DFT results

We ran r2SCAN+SOC on τ-MnAl (P4/mmm) (-1.6% biaxial strain in the (110) plane) and found that its magnetic moment is 1.33 Bohr magnetons per atom.
We ran PBEsol on NiSiO3 (R-3) (-2.25% uniaxial strain along [0001]) and found that its magnetic moment is 0.40 Bohr magnetons per atom.
We ran PBEsol on VPd2Ag (Fmmm) and found that its magnetic moment is 0.00 Bohr magnetons per atom.
When Br2FeH4O2 (C2/m, no. 12) is calculated with HLE16, the magnetic moment is 0.44 Bohr magnetons per atom.
We ran DD-r2SCANH on MnTe (I-4m2, no. 119) and found that its magnetic moment is 0.00 Bohr magnetons per atom.
When BaFeO6Te (P312, no. 149) is calculated with r2SCAN+rVV10, the magnetic moment is 0.44 Bohr magnetons per atom.
We ran v2-sregTM on CaNi4O8 (R-3m, no. 166) (-0.5% [0001] uniaxial strain) and found that its magnetic moment is 0.15 Bohr magnetons per atom.
When CaCoGaLa (F-43m, no. 216) is calculated with HSEsol (remark: not the ground state), the magnetic moment is 0.39 Bohr magnetons per atom.
When Fe3Ge (Pm-3n, no. 223) is calculated with PBEsol, the magnetic moment is 1.68 Bohr magnetons per atom. Experiment gives Fe3Ge (hexagonal DO19, P63/mmc) a saturation moment per atom of 1.637 μB (5 K, VSM magnetometry).
We ran LDA on MnTe4Ti (P-3m1, no. 164) and found that its magnetic moment is 0.45 Bohr magnetons per atom.
We ran MS0 on 1T-VTe2 (P-3m1) and found that its magnetic moment is 0.45 Bohr magnetons per atom.
When Mn2CoGa (F-43m) (+3.6% biaxial strain in the (001) plane, other dimensions held) is calculated with PBEsol+SOC, the magnetic moment is 1.95 Bohr magnetons per atom. When unstrained Mn2CoGa (F-43m) is measured, the saturation moment per atom is 0.5125 μB (polycrystal, 5 K, SQUID VSM magnetisation).
We ran optB88-vdW on FeCuAl (P4/nmm) and found that its magnetic moment is 0.65 Bohr magnetons per atom.
When GdOF (R-3m) is calculated with WC, the magnetic moment is 2.33 Bohr magnetons per atom.
When AuCo2Cu (P4/mmm, no. 123) is calculated with TPSS, the magnetic moment is 0.89 Bohr magnetons per atom.
We ran PBEsol on FOTb (P4/nmm, no. 129) (fixed ErOF cell) and found that its magnetic moment is 2.00 Bohr magnetons per atom.
When Ba3Mn2O5 (Immm, no. 71) (fixed Ba3Cu2O5 cell) is calculated with HISS, the magnetic moment is 0.73 Bohr magnetons per atom.
When CrSiTe3 (R-3, no. 148) (under uniaxial strain of +2.4% in the [1-100] direction, other dimensions fixed) is calculated with r2SCAN+D3(BJ), the magnetic moment is 0.60 Bohr magnetons per atom. Experimentally, unstrained CrSiTe3 (R-3) has a saturation moment per atom of 0.572 μB (single crystal, 2 K, SQUID magnetometry).
When α-AuF6O2 (P = 2 GPa) is calculated with vdW-DF-C09, the magnetic moment is 0.11 Bohr magnetons per atom.
We ran HSE06+D3(BJ) on 1T-Se2V (-2% [0001] uniaxial strain) and found that its magnetic moment is 0.34 Bohr magnetons per atom.
We ran r2SCAN on CoMgO2 (P4/mmm, no. 123) (remark: not the ground state; doubtful: the run may have ended in a false, metastable or unconverged electronic or spin state) and found that its magnetic moment is 0.70 Bohr magnetons per atom.
We ran WC on InMn (Pm-3m, no. 221) (remark: not the ground state) and found that its magnetic moment is 0.00 Bohr magnetons per atom.
We ran HSE06+SOC on GdCuO2 (P63/mmc) (at 4.5 GPa) and found that its magnetic moment is 1.74 Bohr magnetons per atom.
When Co3Ni2Pd (P-6m2, no. 187) (biaxially strained by -1% in the (11-20) plane) is calculated with optB88-vdW, the magnetic moment is 1.12 Bohr magnetons per atom.